Nd2NiGaO6 in P-1 was studied in r2SCAN+U, where its volume equals 11 Å³ per atom. Within DFT-r2SCAN, RbMgH3 in P63/mmc is found to have a volume of 15 Å³ per atom. Experiment gives ThSiO4 (I41/amd) a volume of 13.43 Å³/atom (diffraction). thorite (thorium orthosilicate) was studied in r2SCAN+U+rVV10, where its volume equals 13 Å³ per atom. ZrPtPb in F-43m was studied in DFT-PBE, where its volume equals 23 Å³ per atom. As measured, NaCuTe (P4/nmm) has a volume of 22.73 Å³/atom (diffraction). Within DFT-HSE06, NaCuTe in P4/nmm is found to have a volume of 23 Å³ per atom. NaAlSiS4 in I-4 was studied in DFT-r2SCAN, where its volume equals 24 Å³ per atom. Within DFT-r2SCAN, RhPS in Pca21 is found to have a volume of 15 Å³ per atom. Experimentally, PbSO3 (P21/m) has a volume of 14.77 Å³/atom (diffraction). Within DFT-r2SCAN, scotlandite (lead(II) sulfite) is found to have a volume of 15 Å³ per atom. Within DFT-PBEsol, CaMg9O10 in Pmmm is found to have a volume of 10 Å³ per atom. Within r2SCAN+rVV10, CdSnSeBr2 in Cmcm is found to have a volume of 28 Å³ per atom. Within DFT-HSE06, Cu4SiAs3P5 in P-1 is found to have a volume of 18 Å³ per atom. Within DFT-r2SCAN, Ba8PdTe5O24 in C2/m is found to have a volume of 15 Å³ per atom.